WTiS2Te2 (space group P-6m2) by PBE+D3(BJ) -> lattice parameter a 3.407 Å, cell length c 12.44 Å
YRu2Si2 (space group I4/mmm) by DFT-r2SCAN -> lattice parameter a 4.167 Å, cell length c 9.534 Å, ρ<sub>calc</sub> 6.965 g/cm3, average nearest-neighbor distance ⟨d<sub>NN</sub>⟩ 2.525 Å, shortest nearest-neighbor distance 2.364 Å [lab value: a = 4.158, c = 9.546 Å (ThCr2Si2-type body-centered tetragonal, quoted experimental structure)]
hexagonal intermetallic YAuZn<sub>4</sub> (space group P6/mmm) by DFT-PBE -> lattice parameter a 4.420 Å, cell length c 6.314 Å, ρ<sub>calc</sub> 8.509 g/cm3, average nearest-neighbor distance ⟨d<sub>NN</sub>⟩ 2.702 Å, shortest nearest-neighbor distance 2.552 Å
zinc-blende CdO, aluminum substitutional on cadmium, 1 out of 16 by DFT-r2SCAN -> lattice parameter a 5.041 Å, ⟨d<sub>NN</sub>⟩ (dopant site, 4-fold coordination) 1.795 Å, atomic volume change ΔΩ/Ω<sub>0</sub> -3.111 %
monoclinic magnesium zinc oxide MgZnO<sub>2</sub> (space group C2/m), chlorine substitutional on oxygen (next to 3 Mg and 3 Zn), 1 out of 16 by DFT-PBEsol -> lattice parameter a 10.16 Å, cell length b 3.059 Å, cell length c 5.300 Å, ⟨d<sub>NN</sub>⟩ (dopant site, 6-fold coordination) 2.401 Å, atomic volume change ΔΩ/Ω<sub>0</sub> 6.166 %
orthorhombic hafnium zirconium oxide Hf<sub>3</sub>ZrO<sub>8</sub> (space group Pmm2), niobium substitutional on hafnium (site 2 of 2), 1 out of 6 by DFT-PBE -> lattice parameter a 3.596 Å, cell length b 7.196 Å, cell length c 5.234 Å, ⟨d<sub>NN</sub>⟩ (dopant site, 4-fold coordination) 2.007 Å, atomic volume change ΔΩ/Ω<sub>0</sub> -0.170 %
hexagonal HfWS<sub>2</sub>Te<sub>2</sub> (space group P-6m2), bismuth substitutional on tellurium, 1 out of 8 by PBE+D3(BJ) -> lattice parameter a 3.269 Å, cell length c 13.91 Å, ⟨d<sub>NN</sub>⟩ (dopant site, 12-fold coordination) 3.303 Å, atomic volume change ΔΩ/Ω<sub>0</sub> 0.844 %
rhombohedral lanthanum aluminum gallium oxide LaAl<sub>2</sub>GaO<sub>6</sub> (space group R3) by DFT-PBEsol -> lattice parameter a 5.176 Å, cell length c 13.42 Å, ρ<sub>calc</sub> 5.736 g/cm3, average nearest-neighbor distance ⟨d<sub>NN</sub>⟩ 1.958 Å, average distance d<sub>avg</sub> from Al to the 6 nearest atoms 1.950 Å
cubic manganese indium carbide Mn<sub>3</sub>InC (space group Pm-3m) by DFT-PBEsol -> lattice parameter a 3.860 Å, ρ<sub>calc</sub> 8.421 g/cm3, average nearest-neighbor distance ⟨d<sub>NN</sub>⟩ 2.090 Å, average distance d<sub>avg</sub> from In to the 12 nearest atoms 2.729 Å [lab value: a = 3.997 Å (room-temperature powder XRD)]
orthorhombic Ga<sub>2</sub>In<sub>2</sub>PAs<sub>3</sub> (space group Pmm2) by DFT-PBE -> lattice parameter a 4.160 Å, cell length b 4.175 Å, cell length c 11.89 Å, ρ<sub>calc</sub> 5.025 g/cm3, average nearest-neighbor distance ⟨d<sub>NN</sub>⟩ 2.520 Å, average distance d<sub>avg</sub> from As to the 4 nearest atoms 2.577 Å
rhombohedral indium telluride In<sub>4</sub>Te<sub>3</sub> (space group R-3m), arsenic substitutional on indium (next to 6 Te), 1 out of 16 by DFT-r2SCAN -> lattice parameter a 4.377 Å, cell length c 38.90 Å, ⟨d<sub>NN</sub>⟩ (dopant site, 6-fold coordination) 3.129 Å, atomic volume change ΔΩ/Ω<sub>0</sub> 0.146 %
rhombohedral AlGaNAs (space group R3m) by DFT-PBEsol -> lattice parameter a 3.496 Å, cell length c 18.16 Å